Simulation summary

With rVV10, we obtain for trigonal RhC6N6H3 (P-31m, No. 162) (+1.2% (0001) biaxial strain) (remark: doubtful: it relaxed to a cell whose proportions differ from the given one's by over 8%) a V/N of 13.8 Å3/atom.

With PBEsol, we obtain for monoclinic C8H6Te2 (P2_1/c, No. 14) (remark: doubtful: it includes the strain energy of another functional's geometry) a formation energy from the elements of 0.24 eV per atom.

Calculations on monoclinic TiMnO4 (P2_1/c, No. 14) (biaxially strained by +2% in the (001) plane, cell otherwise fixed) with PBEsol+DMFT yield a largest persistent d-electron local moment in the paramagnet of 2.961 μ_B and a maximum instantaneous local moment of a d shell of 3.164 μ_B.

With r2SCAN, we obtain for cubic In4Sn4SbAs3 (P-43m, No. 215) (remark: doubtful) a density of states within about 0.4 eV of the Fermi energy of 0.333 states/eV per atom.

Calculations on tetragonal SmNiSi (I4_1md, No. 109) with PBEsol+DMFT (remark: 4f levels left out) yield a calculated bandgap of 0.00 eV.

With HSE12, we obtain for C15 ZrCo2 (Fd-3m) (+0.5% biaxial strain in the (001) plane) a V/N of 13.2 Å3/atom. In the lab, unstrained ZrCo2 (Fd-3m) shows a volume of 13.89 Å³/atom (diffraction).

With PBEsol, we obtain for trigonal MgLaNi2Ga2 (P-3m1, No. 164) a formation energy from the elements of -0.47 eV per atom.

Calculations on hexagonal MoPd3 (P6_3/mmc, No. 194) with PET-OMat-S (machine-learned potential) yield a formation energy from the elements of -0.02 eV per atom.

Calculations on MoMnAs (P-43m) (-0.75% uniaxial strain along [110]) with r2SCAN yield a V/N of 15.3 Å3/atom.

Calculations on monoclinic Ti3MoSi4 (Pm, No. 6) (-3% (001) biaxial strain) with r2SCAN yield a maximum first-shell bond length around titanium of 2.762 Å and a (001) out-of-plane strain of 3.212 %.

Calculations on alpha-PbO2-type germanium(IV) oxide (Pbcn, No. 60) with PBEsol yield a bulk modulus of 240 GPa. As measured, it has a bulk modulus of 256 GPa (powder, diamond-anvil X-ray diffraction).

With r2SCAN+D3(BJ), we obtain for β-oxygen (remark: doubtful) a hole effective mass (harmonic mean over directions) of 4.692 mₑ.

Calculations on monoclinic Au2HgSiS3Se (Cm, No. 8) with r2SCAN yield a formation energy from the elements of -0.26 eV per atom.

Calculations on a two-dimensional crystal of CuCl2 (copper dichloride) (in-plane uniaxial ε = +2.4%, ⊥ shortest lattice translation, other dimensions kept constant) with PBEsol yield an E_vac − E_VBM of 6.42 eV.

Calculations on rhombohedral GdKSe2 (R-3m, No. 166) (fixed GdTlSe2 cell) with r2SCAN yield a Hill-averaged shear modulus G_H of 24.66 GPa, a modulus of elasticity (Hill average) of 60.92 GPa, an elastic stiffness constant C11 of 80.05 GPa, an elastic stiffness constant C12 of 21.53 GPa, an elastic stiffness constant C13 of 20.38 GPa and an elastic stiffness constant C33 of 62.69 GPa.

Calculations on monoclinic Zr3Ru2Si4 (C2/m, No. 12) with PET-OMat-S (machine-learned potential) yield a bulk modulus of 155 GPa.